Simulation summary

Q: What does SevenNet-l3i5 (machine-learned potential) give for Cu2AlGaO4 (P312, no. 149)?
A: The bulk modulus B0 is 159 GPa.

Q: What does DFT (PBEsol) give for alpha-quartz SiO2 (P3221) (at 6 GPa)?
A: The change in cell volume is -12.49 %.

Q: What does GLLB-SC give for an isolated sheet of Sn3S4Se2?
A: The computed smallest valence-to-conduction band gap at the same k-point is 1.976 eV.

Q: What does PET-MAD-S 1.6 (machine-learned potential) give for alpha-AlF3 (R-3c) (+0.75% shear strain between [1-100] and [11-20])?
A: The E_strained − E_unstrained is 0.153 meV per atom and the σ_shear is 0.605 GPa.

Q: What does PET-OMat-S (machine-learned potential) give for In3NAs2 (I-4m2, no. 119)?
A: The cell volume per atom is 24 Å³ per atom.

Task: estimate the r2SCAN meta-GGA result for InHF2 (P4/mmm, no. 123) (remark: doubtful: it includes the strain energy of another functional's geometry).
Answer: enthalpy of formation -1.8 eV per atom

Task: estimate the DFT (PBEsol) result for Y2HfTiO7 (Cm) (+0.5% biaxial strain in the (100) plane).
Answer: unit-cell edge length a 6.718 Å, unit cell dimension b 9.440 Å, c-axis lattice parameter 5.408 Å, theoretical density 5.085 g/cm³, ⟨dNN⟩ 1.942 Å and shortest Hf–X distance (X in the first shell) 1.952 Å

Task: estimate the PBE+D3(BJ) result for copper(I) bromide-IV (P4/nmm, no. 129).
Answer: cell volume per atom 21 Å³ per atom
Measurements on CuBr (F-43m) find a volume of 23.09 Å³/atom (diffraction).

Q: What does DFT (PBE) give for ordered Hf0.5Zr0.5Si2 (Pmma, no. 51) (+1% equibiaxial strain in (010), other strain components zero)?
A: The computed band gap Eg is 0.0 eV.

Task: estimate the DFT (PBEsol) result for Zn2SO (Cm, no. 8).
Answer: unit-cell edge length a 6.105 Å, unit cell dimension b 10.43 Å, c-axis lattice parameter 5.704 Å, theoretical density 4.905 g/cm³, ⟨dNN⟩ 2.063 Å and lattice angle β of the conventional cell 90.00 degrees

Q: What does RPBE give for Bi2WTe6 (R-3, no. 148) (1.5 GPa)?
A: The density of states N(E) averaged over approximately EF ± 0.2 eV is 0.544 states/eV per atom.

Task: estimate the r2SCAN meta-GGA result for t-tellurium.
Answer: computed band gap Eg 0.5 eV
Measurements on it find a band gap of 0.34 eV (bulk).